PET-OMat-S (machine-learned potential) gives ZrPdAl2 [Cmcm] a volume of 17 Å³ per atom.

rVV10 predicts that SiGeS4 [P2_1] has a volume of 24 Å³ per atom.

r2SCAN predicts that Hg2Be3S5 [R3m] has a volume of 18 Å³ per atom.

LDA gives VCoSi [F-43m] (ε_biax = +2.4% in the (001) plane) a volume of 13 Å³ per atom. Measurements on unstrained VCoSi (Pnma) find a volume of 12.23 Å³/atom (293 K, diffraction).

PBEsol predicts that Nb2RuNiSn2 [I-42d] has a volume of 18 Å³ per atom.

CHGNet 0.3.0 (machine-learned potential) predicts that Na2GeN2 [I4/mmm] (ε_biax = -1.5% in the (100) plane) has a volume of 15 Å³ per atom.

r2SCAN gives LuZr2N3 [P-3m1] a volume of 12 Å³ per atom.

r2SCAN predicts that K2CdBr2Cl2 [C2/m] has a volume of 31 Å³ per atom.

HISS+SOC gives InAl2SbAs2 [Immm] a volume of 21 Å³ per atom.

PBEsol gives LaPdSn [P6_3/mmc] a volume of 24 Å³ per atom.

PET-OMat-S (machine-learned potential) gives Sc3PdGa5 [P-62m] a volume of 18 Å³ per atom.

r2SCAN+SOC predicts that InGa3Al2P6 [Cm] has a volume of 21 Å³ per atom.

PET-OMat-S (machine-learned potential) predicts that BaAgAsO4 [Cmcm] has a volume of 18 Å³ per atom.

SCAN+rVV10 predicts that Sr2RuTlO6 [Fm-3m] (remark: not the ground state) has a volume of 14 Å³ per atom.

PBEsol gives TiMoGe2 [Imm2] a volume of 15 Å³ per atom.

PBEsol predicts that TaNb2Mo2Rh [I4mm] (at 8 GPa) has a volume of 16 Å³ per atom.